Calculated properties

Formula & Symmetry & Case & Theory & Remark & Result & measured \\
\hline
Ga$_{2}$AlP$_{2}$As(11$\bar{2}$0) surface & P3m1, No. 156 & 7.8 Å slab & GGA-PBEsol & - & ionization potential 5.36 eV & - \\
2H delafossite AuAlO$_{2}$(10$\bar{1}$0) surface & - & 12.7 Å slab & GGA-PBE & - & average nearest-neighbor distance 1.971 Å; slab thickness d between the centres of the outermost atoms 12.03 Å; minimum interatomic distance 1.847 Å & - \\
ordered BiSbS$_{1.5}$TeSe$_{0.5}$ & Cm, No. 8 & 2D form, 1-layer slab & PBE+D3(BJ) & doubtful & conduction band minimum below the vacuum level 4.27 eV & - \\
elemental tin (Sn) & Fm$\bar{3}$m, No. 225 & neutral vacancy (V$_\text{Sn}$), 27-atom cell, μ$_{i}$ = μ$_{i}$(pure element) & SevenNet-l3i5 (machine-learned potential) & - & formation energy E$_{f}$ 0.26 eV & Sn (I41/amd): vacancy formation energy = 0.5 eV (positron annihilation) \\
NiFe & Pmma, No. 51 & - & GGA-PBEsol & - & volume 10.8 Å3/atom & NiFe (P4/mmm): volume = 11.49 Å³/atom (diffraction) \\
ordered Si$_{0.5}$Ge$_{0.5}$(0001) surface & P$\bar{6}$m2, No. 187 & 6.5 Å film with H-terminated surfaces & r²SCAN & - & calculated VBM–CBM gap 1.29 eV & Si0.5Ge0.5 (alloy, amorphous): optical gap = 1.43 eV (film, hydrogenated a-Si,Ge:H, about 50 at.% Ge, magnetron sputtered, Tauc plot) \\
CsBi$_{2}$ & Fd$\bar{3}$m, No. 227 & - & GGA-PBEsol & doubtful & density of electronic states g(E) within roughly 0.4 eV on either side of the Fermi level 0.465 states/eV per atom & - \\
FePtNi(11$\bar{2}$0) surface & P3m1, No. 156 & 5.3 Å slab & GGA-PBE & - & density of electronic states g(E) within roughly 0.2 eV on either side of the Fermi level 1.148 states/eV per atom; degree of spin polarisation around E$_{F}$ -63.54 %; maximum local spin moment 3.056 μB & - \\
chalcopyrite ZnGeP2 & I-42d & neutral Ge-on-P antisite, 32-atom cell & GGA-PBE & doubtful & net spin magnetic moment per cell 0.186 μB; maximum local spin moment 0.023 μB & - \\
2H-tungsten(IV) telluride & - & 2D form, 1-layer slab & DFT-LDA & - & ionization potential 4.98 eV & - \\
alpha-HGaO$_{2}$(0 1 0) surface & - & 4.5 Å slab & DFT-LDA & - & conduction band minimum below the vacuum level 6.11 eV & - \\
delafossite PtCoO$_{2}$(11$\bar{2}$0) surface & - & 7.0 Å slab & r²SCAN & - & vacuum work function 4.52 eV & - \\
germanium(IV) selenide (GeSe$_{2}$) & Fdd2, No. 43 & (0 1 0) surface plane, 21.3 Å slab & PBE0@PBE & - & calculated minimum direct band gap 3.083 eV & bulk GeSe2 (P21/c): band gap = 2.5 eV (crystalline) \\
ordered GaTe$_{0.25}$Se$_{0.5}$S$_{0.25}$ & P3m1, No. 156 & substitutional Br on the S site (Br$_\text{S}$), on 1 of 4 sublattice sites & PBE+D3 & doubtful & calculated max. energy gap near E$_{F}$ 0.265 eV & - \\
Ru$_{2}$CoNi & Pmmm, No. 47 & - & GGA-PBE & - & density of electronic states g(E) within roughly 0.2 eV on either side of the Fermi level 1.221 states/eV per atom; avg. Fermi velocity v$_{F}$ 3.637 10⁵ m/s; degree of spin polarisation around E$_{F}$ -6.23 %; maximum local spin moment 1.037 μB & - \\
CsCl-type VMn(1 1 0) surface & - & 4.1 Å slab & GGA-PBE & doubtful & average nearest-neighbor distance 2.331 Å; slab thickness d between the centres of the outermost atoms 1.957 Å; minimum interatomic distance 2.331 Å & - \\